{"compound": "intermetallic Ag3Cu", "system": "thin film exposing the (110) face, about 8 Å thick ({100} on the underlying cubic axes), with Au for the outermost Ag", "method": "DFT (r2SCAN)", "E_vac − EF [eV]": 4.8}
{"compound": "cesium scandium cobalt bromide Cs2ScCoBr6", "space_group": "P-3m1, #164", "method": "DFT (PBEsol)", "lowest zone-centre optic mode frequency (negative when imaginary) [cm⁻¹]": 30.94}
{"compound": "lithium thallium chloride Li2TlCl3", "space_group": "Immm, #71", "system": "(010) surface, 5.1 Å film", "method": "r2SCAN+SOC", "IP [eV]": 7.2}
{"compound": "cesium lead iodide CsPbI3", "space_group": "Cmcm, #63", "method": "rSCAN", "remark": "doubtful: it includes the strain energy of another functional's geometry", "enthalpy of formation [eV/atom]": -1.3, "lab value": "CsPbI3 (Pnma): formation enthalpy = -538.9 kJ/mol (solution calorimetry in DMSO)"}
{"compound": "Cs2Li3I5", "space_group": "C2/m", "system": "(010) surface, 4.7 Å film", "method": "hybrid DFT (HSE06)", "IP [eV]": 6.8}
{"compound": "InAl5P5Sb", "space_group": "Cm, #8", "system": "neutral antimony antisite on the aluminum site (site 4 of 5), 36-atom cell, from the pure elements", "method": "DFT-LDA", "remark": "doubtful: it includes the strain energy of another functional's geometry", "formation enthalpy [eV]": 2.1}
{"compound": "intermetallic Mg6Ag5Sn", "space_group": "Immm, #71", "system": "antimony atom occupying a tin lattice site, 1 in 4", "method": "DFT (r2SCAN)", "density of states within about 0.4 eV of the Fermi energy [states/eV per atom]": 0.260}
{"compound": "HfZrAs2S2", "space_group": "C2", "system": "neutral Zr-on-Hf antisite, 30-atom cell", "method": "r2SCAN+D3(BJ)-ATM", "density of states within about 0.4 eV of the Fermi energy [states/eV per atom]": 0.165}
{"compound": "Ta4Pt4AlIn3", "space_group": "P-43m", "method": "DFT (PBEsol)", "hole eff. mass (directional harmonic avg.) [m_0]": 0.216, "Voigt–Reuss–Hill shear modulus [GPa]": 74.54, "Hill-averaged Young's modulus [GPa]": 196.4, "maximum zone-centre vibrational frequency of the computational cell [cm⁻¹]": 300.0, "ΔH_mix relative to TaPtAl (F-43m) and TaPtIn (F-43m) [meV atom⁻¹]": 0.614, "ν (Hill average)": 0.318}
{"compound": "Mo3VS6Se2", "space_group": "Imm2, #44", "system": "tellurium atom occupying a selenium lattice site, 1 in 4", "method": "DFT-LDA", "remark": "doubtful: it includes the strain energy of another functional's geometry", "substitution energy [eV]": 0.8}
{"compound": "Sc5GeSe2S3", "space_group": "C2/m, #12", "method": "hybrid DFT (HSE06)", "volume per atom [Å3/atom]": 21}
{"compound": "Ti2W2Ru6CoNi5", "space_group": "I-42m", "method": "DFT (PBEsol)", "density of states within about 0.4 eV of the Fermi energy [states/eV per atom]": 0.884, "ΔH_mix relative to TiWRu3Co3 (P-4m2) and TiWRu3Ni3 (P-4m2) [meV atom⁻¹]": -0.208}
{"compound": "intermetallic CoAg2Al2", "space_group": "R3m, #160", "system": "nickel atom occupying a cobalt lattice site, 1 in 7", "method": "DFT (PBEsol)", "substitution energy [eV]": -0.5}
{"compound": "intermetallic Y6RuIn2", "space_group": "P-62m, #189", "system": "neutral indium antisite on the ruthenium site, 54-atom cell, from the pure elements", "method": "optB88-vdW", "remark": "doubtful: it includes the strain energy of another functional's geometry", "formation enthalpy [eV]": 0.4}
{"compound": "intermetallic Cr2Ni5Rh", "space_group": "I4/mmm, #139", "method": "PBEsol+DMFT", "largest paramagnetic-state d-shell local moment at long times [μB]": 2.601, "maximum instantaneous local moment of a d shell [μB]": 3.147}
{"compound": "zirconium vanadium molybdenum silicide ZrV9Mo2Si4", "space_group": "P1, #1", "system": "close pair", "method": "PET-OMat-S (machine-learned potential)", "remark": "doubtful: the cells may differ in a second way, such as a distortion that only some of them made, so their differences needn't come from the stated change", "pair interaction energy E_int (negative values indicate attraction) [eV]": -0.500}